Calculated properties

rhombohedral CsMnH₃ (R-3m) | an independent-particle absorption spectrum (r2SCAN, shifted to HSE06's gap) | calculated height of the onset of absorption above the band gap: 0.39 eV | birefringence at 589 nm: 0.467 | refractive index at 589 nm: 2.19
perovskite KTaO₃ | an independent-particle absorption spectrum (r2SCAN, shifted to HSE06's gap) | calculated height of the onset of absorption above the band gap: 0.66 eV | birefringence at 589 nm: 0.000 | refractive index at 589 nm: 2.18; vs observed: refractive index 2.24 (cubic perovskite, at 633 nm, 298 K)
tetragonal ZnInGaSe₄ (I-4), gap: own, wavelength: 589, thickness: 500 | r2SCAN meta-GGA | calculated height of the onset of absorption above the band gap: 0.04 eV | calculated Kane energy of the transition across the least direct gap: 6.95 eV | refractive index at 589 nm: 2.81 | birefringence at 589 nm: 0.049
monoclinic AgBiW₂O₈ (C2/m), gap: own, wavelength: 589, thickness: 500 | r2SCAN meta-GGA | calculated height of the onset of absorption above the band gap: 0.10 eV | calculated Kane energy of the transition across the least direct gap: 0.20 eV | refractive index at 589 nm: 2.36 | birefringence at 589 nm: 0.130
monoclinic Mg₂CdTe₃ (Cc), gap: HSE06, wavelength: 589, thickness: 30 | an independent-particle absorption spectrum (r2SCAN, shifted to HSE06's gap) | calculated height of the onset of absorption above the band gap: 0.04 eV | refractive index at 589 nm: 2.58 | birefringence at 589 nm: 0.011
orthorhombic BaSi₆ON₈ (Imm2), gap: HSE06, wavelength: 589, thickness: 500 | an independent-particle absorption spectrum (r2SCAN, shifted to HSE06's gap) | calculated height of the onset of absorption above the band gap: 0.29 eV | refractive index at 589 nm: 1.98 | birefringence at 589 nm: 0.011
monoclinic CuMnO₂, gap: HSE06, wavelength: 589, thickness: 50 | an independent-particle absorption spectrum (r2SCAN+U, shifted to HSE06's gap) | calculated height of the onset of absorption above the band gap: 0.44 eV | refractive index at 589 nm: 2.63 | birefringence at 589 nm: 0.549
monoclinic Hg₂P₃Cl (C2/c), gap: own, wavelength: 1550, thickness: 500 | an independent-particle absorption spectrum (r2SCAN, shifted to r2SCAN+rVV10's gap) | calculated height of the onset of absorption above the band gap: 0.54 eV | refractive index at 1550 nm: 3.31 | birefringence at 1550 nm: 0.177
BaGe2O5 (Pbam) | an independent-particle absorption spectrum (r2SCAN, shifted to HSE06's gap) | calculated height of the onset of absorption above the band gap: 0.74 eV | birefringence at 589 nm: 0.073 | refractive index at 589 nm: 1.96
tetragonal Zn₅SeS₄ (I-4m2) | an independent-particle absorption spectrum (r2SCAN, shifted to HSE06's gap) | calculated height of the onset of absorption above the band gap: 0.05 eV | birefringence at 589 nm: 0.001 | refractive index at 589 nm: 2.42
orthorhombic Sb₂Se₃ (Pnma) | an independent-particle absorption spectrum (r2SCAN, shifted to HSE06's gap) | calculated height of the onset of absorption above the band gap: 0.06 eV | birefringence at 589 nm: 1.869 | refractive index at 589 nm: 5.44; vs observed: refractive index 4.05 (at 1550 nm, crystalline state, ellipsometry)
stannite Cu₂ZnGeS₄, gap: HSE06, wavelength: 589, thickness: 500 | an independent-particle absorption spectrum (r2SCAN, shifted to HSE06's gap) | calculated height of the onset of absorption above the band gap: 0.04 eV | refractive index at 589 nm: 2.93 | birefringence at 589 nm: 0.345; vs observed: Cu2ZnGeS4 (I-4): refractive index 2.65 (at 886 nm, variable-angle spectroscopic ellipsometry)
orthorhombic YAlGeO₅ (Pbam) | an independent-particle absorption spectrum (r2SCAN, shifted to HSE06's gap) | calculated height of the onset of absorption above the band gap: 0.04 eV | birefringence at 589 nm: 0.047 | refractive index at 589 nm: 1.87
orthorhombic SrZrO₃ (Pnma) | an independent-particle absorption spectrum (r2SCAN, shifted to HSE06's gap) | calculated height of the onset of absorption above the band gap: 0.18 eV | birefringence at 589 nm: 0.010 | refractive index at 589 nm: 2.02
hexagonal Ca₃SbBO₃ (P6₃/mmc) | an independent-particle absorption spectrum (r2SCAN, shifted to HSE06's gap) | calculated height of the onset of absorption above the band gap: 0.33 eV | birefringence at 589 nm: 0.108 | refractive index at 589 nm: 2.43
hexagonal La₂I₃Cl₃ (P-6), gap: HSE06, wavelength: 589, thickness: 500 | an independent-particle absorption spectrum (r2SCAN, shifted to HSE06's gap) | calculated height of the onset of absorption above the band gap: 0.05 eV | refractive index at 589 nm: 2.18 | birefringence at 589 nm: 0.027
triclinic Cu₅O₂(AsO₄)₂ (P-1), gap: own, wavelength: 589, thickness: 30 | r2SCAN+U | calculated height of the onset of absorption above the band gap: 0.14 eV | calculated Kane energy of the transition across the least direct gap: 0.00 eV | refractive index at 589 nm: 2.46 | birefringence at 589 nm: 0.286
alpha-ZnMoO₄ | an independent-particle absorption spectrum (r2SCAN, shifted to HSE06's gap) | calculated height of the onset of absorption above the band gap: 0.07 eV | birefringence at 589 nm: 0.021 | refractive index at 589 nm: 1.98
TeO3 (R-3c) | an independent-particle absorption spectrum (r2SCAN, shifted to HSE06's gap) | calculated height of the onset of absorption above the band gap: 0.27 eV | birefringence at 589 nm: 0.062 | refractive index at 589 nm: 2.26
NaCaMnO4 (Cmcm) | r2SCAN+U | calculated height of the onset of absorption above the band gap: 0.15 eV | birefringence at 589 nm: 0.170 | refractive index at 589 nm: 2.24
triclinic YZr₄O₉ (P1) | an independent-particle absorption spectrum (r2SCAN, shifted to HSE06's gap) | calculated height of the onset of absorption above the band gap: 0.13 eV | birefringence at 589 nm: 0.274 | refractive index at 589 nm: 2.02
AgMgGaSe3 (Cm) | an independent-particle absorption spectrum (r2SCAN+rVV10, shifted to HSE06's gap) | calculated height of the onset of absorption above the band gap: 0.19 eV | birefringence at 589 nm: 0.440 | refractive index at 589 nm: 2.64
orthorhombic YInN₂ (Pna2₁) | an independent-particle absorption spectrum (r2SCAN, shifted to HSE06's gap) | calculated height of the onset of absorption above the band gap: 0.21 eV | birefringence at 589 nm: 0.039 | refractive index at 589 nm: 2.53
CdAlSbS (R3m) | an independent-particle absorption spectrum (r2SCAN, shifted to G0W0's gap) | calculated height of the onset of absorption above the band gap: 0.98 eV | birefringence at 589 nm: 0.067 | refractive index at 589 nm: 2.90